When BeS (Cc, no. 9) is calculated with r²SCAN, the volume is 15.3 Å³ per atom.
We ran HSE06 on ZnHg3S4 (Cmcm, no. 63) and found that its theoretical band gap is 1.12 eV.
We ran r²SCAN+rVV10 on SiSe (P21/c, no. 14) and found that its density is 3.63 g/cm³, its energy above competing phases is 47 meV/atom and its cohesive energy is 4.09 eV/atom.
When AlInBa2O5 (P63/mmc, no. 194) is calculated with HSE06, the theoretical band gap is 3.50 eV.
When La2MgTiO6 (P21/c) is calculated with r²SCAN, the formation energy is -3.58 eV per atom.
When Eu6ClF13 (P21/c, no. 14) is calculated with r²SCAN, the density is 6.64 g/cm³, the energy above competing phases is 8 meV/atom, the cohesive energy is 5.41 eV/atom and the states at Fermi level is 1.45 per eV per atom.
We ran HSE06 on Al4PS2Br5 (Cmc21, no. 36) and found that its theoretical band gap is 4.38 eV.
When Hg2Pd5Y (I4/mmm, no. 139) is calculated with r²SCAN, the density is 12.15 g/cm³, the energy above competing phases is 31 meV/atom, the cohesive energy is 3.72 eV/atom and the states at Fermi level is 0.41 per eV per atom.
When double perovskite CdSr2TeO6 is calculated with r²SCAN+rVV10, the volume is 13.6 Å³ per atom.
We ran a learned potential, on slabs that it relaxed and DFT didn't on IrLi2Ge (F-43m, no. 216) and found that its mean surface energy of the equilibrium shape, from slabs that a learned potential relaxed and DFT didn't is 1.01 J/m², its share of the equilibrium shape on its main form of face, from slabs that a learned potential relaxed and DFT didn't is 94 %, its flatness of the equilibrium shape, from slabs that a learned potential relaxed and DFT didn't is 1, its elongation of the equilibrium shape, from slabs that a learned potential relaxed and DFT didn't is 1 and its sphericity of the equilibrium shape, from slabs that a learned potential relaxed and DFT didn't is 0.87.
When Hf3SnB8O20 (P1) is calculated with r²SCAN, the shear modulus is 137 GPa and the Young's modulus is 344 GPa.
When Co3LaKGe3 (P4/nmm, no. 129) (nonmagnetic calculation) is calculated with r²SCAN+rVV10, the density is 5.76 g/cm³, the cohesive energy is 4.36 eV/atom and the states at Fermi level is 0.625 per eV per atom.
We ran r²SCAN on Cd2Ti3B4 (P-3m1, no. 164) and found that its theoretical band gap is 0.00 eV.
We ran r²SCAN+rVV10 on Sn2HgSrP2 (P-3m1, no. 164) and found that its shear modulus is 22 GPa and its Young's modulus is 55 GPa.
When MgSr3Ge5O14 (P321, no. 150) is calculated with derived from HSE06, and from the study of self-trapping (r²SCAN, with the carrier's self-interaction removed), the theoretical band gap less the depth of the self-trapped hole's level is 2.34 eV.
When the OsRe3HfY (10-10) surface (P63mc, no. 186) is calculated with r²SCAN, the surface energy is 2.54 J/m².
We ran r²SCAN on AlLuO3 (Ia-3, no. 206) and found that its density is 7.36 g/cm³, its energy above competing phases is 43 meV/atom and its cohesive energy is 6.84 eV/atom. When AlLuO3 (perovskite, Pnma) is measured, the density is 8.34 g/cm³ (single crystal).
We ran GGA-PBEsol on the Co2ZrLuSi2 (101) surface (P21/m, no. 11) (nonmagnetic calculation) and found that its surface energy is 1.75 J/m².
When Cd3MgNa6Sb2O12 (P2, no. 3) is calculated with r²SCAN, the volume is 12.2 Å³ per atom.
We ran r²SCAN on Zn7Pd8Ti (P4/mmm, no. 123) and found that its magnetic moment is 0.00 μB per atom.
When Zn4Zr5 (Im-3m, no. 229) is calculated with r²SCAN, the density is 6.98 g/cm³, the energy above competing phases is 55 meV/atom, the cohesive energy is 4.05 eV/atom and the states at Fermi level is 0.77 per eV per atom.
When ZrOSe (P213) is calculated with r²SCAN+rVV10, the density is 6.25 g/cm³, the energy above competing phases is 15 meV/atom and the cohesive energy is 6.51 eV/atom.
When TcNb10Bi4TeO36 (P1, no. 1) is calculated with r²SCAN, the volume is 13.0 Å³ per atom.
We ran r²SCAN on Cu2NiSr3 (P-3m1, no. 164) and found that its bulk modulus is 26 GPa.
When Ga5Zn4CsTe3Se3S6 (P1, no. 1) is calculated with r²SCAN+rVV10, the bulk modulus is 42 GPa.
When the (211) surface of TlAuS2 (P42/m) is calculated with r²SCAN+rVV10 (remark: a learned potential puts a cut that couldn't be used 0.07 J/m² lower), the semilocal ionisation energy is 6.38 eV and the semilocal electron affinity is 4.63 eV.
We ran r²SCAN on the PdFe (001) surface (P4/nmm, no. 129) and found that its work function is 4.65 eV.
We ran r²SCAN on Ga2Hg3S6 (Fdd2, no. 43) (nonmagnetic calculation) and found that its formation energy is -0.49 eV per atom.
We ran HSE06 with spin-orbit coupling where it matters, averaged at 300 K, over all directions on Tl3SbS3 (R3m) and found that its mean hole mass in HSE06 is 0.59 mₑ. Measurements on it find a hole mass of 0.196 m_e (light holes, 10 K, from exciton line shapes in wavelength-modulated reflection).
When the K3LaO6 (110) surface (P213, no. 198) is calculated with r²SCAN (remark: may be polar), the surface energy is 0.52 J/m².
We ran HSE06 on ZnTcO3F3 (Pmn21) and found that its theoretical least direct gap is 4.05 eV and its theoretical band gap with spin-orbit coupling is 3.91 eV.
When the Zr2SrON2 (01-11) surface (P-3m1, no. 164) is calculated with r²SCAN, the work function is 2.67 eV.